* orthorhombic CdSiAsP (space group I212121): DFT-PBEsol cell volume per atom 22.3 Å³ per atom
* tetragonal HfMn2Cu3 (space group P4/mmm): HSE03 (remark: doubtful: it relaxed to a cell whose proportions differ from the given one's by over 8%) cell volume per atom 15.4 Å³ per atom
* Cu2GeSe3 (space group Fdd2): PET-OMat-S (machine-learned potential) cell volume per atom 22.3 Å³ per atom [observed: Cu2GeSe3 (Cc): volume = 21.48 Å³/atom (293 K, diffraction)]
* rhombohedral Cu4ZnGa3 (space group R-3m): DFT-HSE06 cell volume per atom 13.5 Å³ per atom
* triclinic HfTi3CN2 (space group P1), -1.6% uniaxial deformation along [100]: DFT-PBEsol cell volume per atom 11.4 Å³ per atom
* tetragonal TiPt8 (space group I4/mmm), -2% uniaxial deformation along [110]: MEAM (force field) cell volume per atom 15.1 Å³ per atom [observed: unstrained TiPt8 (I4/mmm): volume = 14.96 Å³/atom (diffraction)]
* orthorhombic Ni5In2 (space group Cccm), ε_biax = -1.5% in the (001) plane: PET-OMat-S (machine-learned potential) cell volume per atom 13.5 Å³ per atom
* hexagonal Ti2Se3Te (space group P-6m2): rev-vdW-DF2 cell volume per atom 23.1 Å³ per atom